formula	symmetry	case	functional	remark	result	experiment
cubic SrTiO3	Pm-3m	+2.4% uniaxial strain along [111]	GW (G0W0@PBE)	-	calculated minimum direct band gap 3.511 eV	unstrained SrTiO3 (cubic perovskite, Pm-3m): smallest direct gap 3.75 eV
CdHgZnS3	Imm2	-	PET-OMAD-S (machine-learned potential)	without LO-TO splitting	highest-frequency Γ mode without LO–TO splitting 295 cm-1	-
VTaNb2N4	P4/mmm	-	DFT (PBE)	doubtful: it includes the strain energy of another functional's geometry	formation energy from the elements -1.13 eV atom⁻¹	-
Pd3AgCuIn	P3m1	-	DFT-LDA	-	formation energy from the elements -0.26 eV atom⁻¹	-
NaAl2As2	R-3m	-	r²SCAN+rVV10	-	volume 22.0 Å³ per atom	-
Rh2NiCu	Cm	-	PET-OMat-S (machine-learned potential)	-	volume 12.8 Å³ per atom	-
MgZnO2	P3m1	-	HSE06@PBE	-	calculated minimum direct band gap 3.467 eV	MgZnO2 (alloy, P63mc): band gap 4.5 eV (film)
Bi2MnFeO6	R3	+2% biaxial strain in the (0001) plane	DFT-LDA	-	magnetic moment per atom 0.70 μB/atom	-
antifluorite K2Se	-	+3% (001) biaxial strain, out-of-plane dimension fixed	DFT (PBEsol)	-	E(ε) − E(0) 7.857 meV per atom; ⟨σ_∥⟩ (tension positive) 1.105 GPa	-
SnPtSe4	-	sheet	DFT-LDA	-	calculated minimum direct band gap 1.195 eV	-
TaSi3C2Ge2	P3m1	-	PET-MAD-S 1.6 (machine-learned potential)	-	formation energy from the elements 0.17 eV atom⁻¹	-
SbBN2	Amm2	-	rev-vdW-DF2	-	formation energy from the elements -0.30 eV atom⁻¹	-
Cd2SnS2Se	Imm2	-	DFT (PBEsol)	-	ρ 6.153 g/cm^3; ⟨d_NN⟩ 2.744 Å; a 3.957 Å; b lattice parameter 5.630 Å; c 11.79 Å; average distance from the Cd site to its 6 nearest neighbors 2.774 Å	-
Ba2ZrVS6	P-3m1	-1.5% biaxial strain in the (11-20) plane	DFT (PBE)	-	volume 23.6 Å³ per atom	-
AuGaSeTe	R3m	(0001)-plane biaxial strain: +0.5%	AM05	-	volume 28.4 Å³ per atom	-
La3AlO6	Cm	-	r2SCAN meta-GGA	-	ρ 6.167 g/cm^3; ⟨d_NN⟩ 2.087 Å; a 13.00 Å; b lattice parameter 3.939 Å; c 5.966 Å; β (conventional cell) 108.0 °	-
SnSi4Ge5	I-4m2	-	DFT (PBEsol)	-	calculated E_g 0.15 eV	-
Si2CGe	R3m	-	PET-OMat-S (machine-learned potential)	-	volume 15.3 Å³ per atom	-
SnSiO4	Cmmm	+1.6% (100) biaxial strain, out-of-plane dimension fixed	DFT (PBE)	-	E(ε) − E(0) 8.193 meV per atom; ⟨σ_∥⟩ (tension positive) 8.081 GPa	-
YLuO3	P3m1	+1.6% uniaxial strain along [0001]	AM05	-	calculated E_g 4.41 eV	-
Sb2P2Se3Te3	Pm	-	PBE+D3(BJ)	-	volume 26.6 Å³ per atom	-
GeSi2N4	Cc	(001)-plane biaxial strain: -2%	PET-OMAD-S (machine-learned potential)	-	E(ε) − E(0) 13.01 meV per atom; ⟨σ_∥⟩ (tension positive) -10.43 GPa	-
NiCuIn2	P2/m	-	MACE-MPA-0 (machine-learned potential)	-	G_Hill 38.93 GPa; Hill Young's modulus E_H 101.0 GPa; Poisson's ratio (Voigt–Reuss–Hill average) 0.297; longitudinal sound velocity v_l (polycrystalline) 4.118 km s⁻¹; aggregate shear-wave velocity V_S 2.211 km s⁻¹; Debye temperature from elastic constants 278.7 K	-
Ag2MnSi	Fm-3m	-	DFT (PBEsol)	without LO-TO splitting	highest-frequency Γ mode without LO–TO splitting 188 cm-1	-
TaRu2IrO8	Imm2	at 10 gigapascals	rSCAN	-	DOS within ~0.4 eV of E_F 0.447 states/eV per atom	-
ZnTe	F-43m	+1% (001) biaxial strain, out-of-plane dimension fixed	DFT (PBE)	-	E(ε) − E(0) 1.516 meV per atom; ⟨σ_∥⟩ (tension positive) 0.928 GPa	-
SnSi6C7	I-4m2	-1% biaxial strain in the (001) plane	PET-OMat-S (machine-learned potential)	-	E(ε) − E(0) 2.723 meV per atom; ⟨σ_∥⟩ (tension positive) -3.951 GPa	-
Be4Se3S	P-43m	(111)-plane biaxial strain: -1%	GW (G0W0@PBE)	-	calculated E_g 3.61 eV	-
TaHf3Si3Ge	Pm	-	rSCAN	doubtful: the cells may differ in a second way, such as a distortion that only some of them made, so their differences needn't come from the stated change	DOS within ~0.2 eV of E_F 0.369 states/eV per atom	-
Ag4Bi	Ccce	at 1.5 GPa	r2SCAN meta-GGA	-	maximum first-shell bond length around silver 2.939 Å; ΔV/V -1.864 %	-
CsCl-type ZnPd	-	-	DFT-LDA	-	formation energy from the elements -0.57 eV atom⁻¹	-
HgSO4	F-43m	-	r2SCAN meta-GGA	-	calculated minimum direct band gap 2.175 eV	-